First-principles data

formula & space group & system & method & remark & computed bandgap [eV] & expt. \\
\hline
cubic Cs$_2$MnCl$_6$ (cesium manganese chloride) & Fm-3m & (110) surface plane, 7.2 Å thick film & HSE06 & - & 2.4 & - \\
Au2Sn3 & R-3c & (10-11) surface, 11.7 Å film & r2SCAN+D3(BJ) & - & 0.0 & - \\
Hf2CrN3 & Immm & (001) surface, 18.4 Å film & HSE06 & - & 0.0 & - \\
tetragonal Ba$_2$Ca$_2$SbBiS & I4mm & (100) surface plane, 5.2 Å thick film & HSEsol & - & 1.6 & - \\
triclinic C$_3$NH$_5$Br & P-1 & free-standing 2D crystal, 1-layer & r2SCAN+rVV10 & - & 4.2 & - \\
cubic Sc-Pt-Pd-In compound ScPtPdIn & F-43m & (110) surface plane, 9.2 Å thick film & TM & - & 0.0 & - \\
KMnF3 & - & (100) film, about 9 Å thick, with H for the outermost F & HSE12 & - & 4.1 & - \\
monoclinic RbMgMnCl$_6$ (rubidium magnesium manganese chloride) & C2 & (100) surface plane, 6.5 Å thick film & HSEsol & - & 2.1 & - \\
tetragonal ordered Sr$_{1.5}$Ca$_{0.5}$Zn & P4mm & - & HSE06 & - & 0.0 & - \\
Nb3Ti3Ge2Si & P-62m & - & LDA & - & 0.0 & - \\
hexagonal Gd-Cd compound GdCd$_3$ & P6$_3$/mmc & - & PBEsol & - & 0.0 & - \\
ilmenite-type CaSnO$_3$ & - & (10-11) surface plane, 18.2 Å thick film & HISS+SOC & - & 4.7 & bulk CaSnO3 (R-3): band gap 4.4 eV (powder, optical absorption) \\
monoclinic Hf$_2$PtS$_3$Se$_3$ & Cm & free-standing 2D crystal, 2 monolayers & HSE06+D3 & - & 1.6 & - \\
Mg3Se2Te & Cc & (010) surface, 19.4 Å film & HSE06 & - & 3.3 & - \\
trigonal GaSiO$_3$ & P-31m & (10-11) surface plane, 10.1 Å thick film & HSEsol & - & 4.7 & - \\
Cd2OS & Cmc21 & (110) surface, 10.5 Å film & HSE06 & doubtful: the cells may differ in a second way, such as a distortion that only some of them made, so their differences needn't come from the stated change & 1.7 & - \\